compound  symmetry  method  result  expt.
AlTi4N3 MAX phase  -  r2SCAN0  lattice constant a 2.959 Å; lattice constant c 23.236 Å  a = 2.988 Å (powder, X-ray diffraction)
rock-salt CaS  Fm-3m  HSE06  lattice constant a 5.696 Å  a = 5.695 Å (powder, 298 K)
Cl1 O3 Rb1  R3m  vdW-DF2  lattice constant a 6.149 Å; lattice constant c 8.345 Å  a = 6.09, c = 8.13 Å (G0_7 type)
olivine Cd2GeO4  -  r2SCANh  lattice constant a 11.156 Å; lattice constant b 6.580 Å; lattice constant c 5.204 Å  a = 11.12, b = 6.57, c = 5.19 Å (diffraction, on the paper's own axes)
Na2 O13 Ti6  C2/m  rVV10  lattice constant a 15.199 Å; lattice constant b 3.756 Å; lattice constant c 9.314 Å; cell angle β 98.68 degrees  -
pyrite-type RuS2  Pa-3  optB86b-vdW  lattice constant a 5.632 Å  a = 5.61 Å (laurite)
jeppeite (K2Ti6O13)  C2/m  vdW-DF3-opt2  lattice constant a 15.580 Å; lattice constant b 3.791 Å; lattice constant c 9.145 Å; cell angle β 99.65 degrees  -
hexagonal GeO2  -  r2SCAN0  lattice constant a 4.992 Å; lattice constant c 5.641 Å  a = 4.987, c = 5.652 Å (α-quartz type, 299 K)